First-principles data

compound & symmetry & case & functional & remark & result & lab value \\
\hline
rhombohedral osmium thallium iodide (OsTlI6) & R-3m & - & HSE06 & - & largest spin moment on one atom 0.932 μB & - \\
Sr2CuWO6 & C2/m & - & GGA-PBEsol & - & formation energy -2.34 eV per atom & - \\
trigonal Ge2SnS3 & P-3m1 & - & GGA-PBEsol & - & volume 20.5 Å³ per atom & - \\
Mn4Pt2CuAu & C222 & - & SevenNet-l3i5 (machine-learned potential) & without LO-TO splitting & highest zone-center phonon frequency 246 cm⁻¹ & - \\
orthorhombic yttrium indium sulfide (Y3InS6) & Cmc2_1 & - & SevenNet-0 (machine-learned potential) & - & volume 24.0 Å³ per atom & - \\
Mg2HgZnSe3S & Cm & at 3 GPa & PBE0-1/3 & - & computed smallest direct gap 3.580 eV & - \\
monoclinic Pd-Cu compound PdCu2 & C2/m & pressure: 16 GPa & GGA-PBEsol & - & volume 11.6 Å³ per atom & - \\
rhombohedral CaGaSbS & R3m & - & PET-OMat-S (machine-learned potential) & - & formation energy -0.92 eV per atom & - \\
trigonal Na2SrMnP2O8 & P-3m1 & lattice fixed to that of Na2BaMnP2O8 & PBEsol+DMFT & - & largest lasting moment of a d shell in the paramagnet 4.864 μB; largest instantaneous moment of a d shell 4.877 μB & - \\
rhombohedral MgHg3STe3 & R3m & - & LDA & - & formation energy -0.33 eV per atom & - \\
SnTe & Pm-3m & - & HSEsol & - & volume 27.4 Å³ per atom & SnTe (Fm-3m): volume = 31.55 Å³/atom (diffraction) \\
tetragonal tin silicide (SnSi4) & I4_1/amd & lattice fixed to that of GeSi4 & GFN1-xTB (tight binding) & - & elastic constant C44 23.85 GPa; Poisson's ratio (Hill average) 0.383; longitudinal speed of sound in a polycrystal 6.494 km/s; transverse speed of sound in a polycrystal 2.832 km/s; elastic Debye temperature 337.6 K & - \\